First-principles data

* m-hafnium(IV) oxide: PBE (remark: doubtful) shortest distance from O to its first shell of neighbours 2.060 Å
* KAlHf2O6 (#38): PBEsol mean electron effective mass 0.57 m_e
* PdHgP4 (#7): PW91 volume 19 Å³/atom
* NbW6 (#12), +3% biaxial strain in (001), no Poisson relaxation: PET-OMAD-S (machine-learned potential) energy relative to the unstrained cell 51.70 meV/atom, mean in-plane stress, positive in tension 16.32 GPa
* rock-salt LaN (Fm-3m): rev-vdW-DF2 volume 19 Å³/atom; vs measured: volume 18.62 Å³/atom (diffraction)
* MnFeSe2 (#115): LDA density of states within about 0.2 eV of the Fermi level 0.884 states/eV per atom, mean Fermi velocity 2.132 10⁵ m/s, spin polarisation near the Fermi level -31.67 %, largest spin moment on one atom 1.153 μB
* MnSe2O6 (#14), +1.5% [001] uniaxial strain: r2SCAN (remark: doubtful) mean electron effective mass 1.19 m_e
* Y2MnSe4 (Fd-3m): revPBE net magnetic moment 0.7 μB/atom
* FePb2TaO6 (#25): r2SCAN density of states within about 0.2 eV of the Fermi level 0.085 states/eV per atom, spin polarisation near the Fermi level -51.05 %, largest spin moment on one atom 4.096 μB; vs measured: FePb2TaO6 (alloy, R3m): ordered moment 3.08 μB (for Fe, 10 K, neutron powder diffraction)
* HfTiSe4 (P-4m2), at 2 GPa: PBEsol lattice constant a 4.454 Å, lattice constant c 6.454 Å, density 7.033 g/cm³, mean distance to the nearest neighbour 2.591 Å, shortest distance from Se to its first shell of neighbours 2.564 Å, longest distance from Se to its first shell of neighbours 3.334 Å
* Ga3AlAs4 (#156), uniaxially strained by +1.5% along [0001], zero transverse strain: GW (G0W0@PBE) calculated smallest direct gap 1.232 eV; vs measured: Ga0.75Al0.25As (alloy, F-43m): band gap 1.81 eV (film, 300 K, direct, reflectivity)
* TaNbSb2 (#44), biaxial ε∥ = -0.8%, (100) plane: PET-OMAD-S (machine-learned potential) volume 21 Å³/atom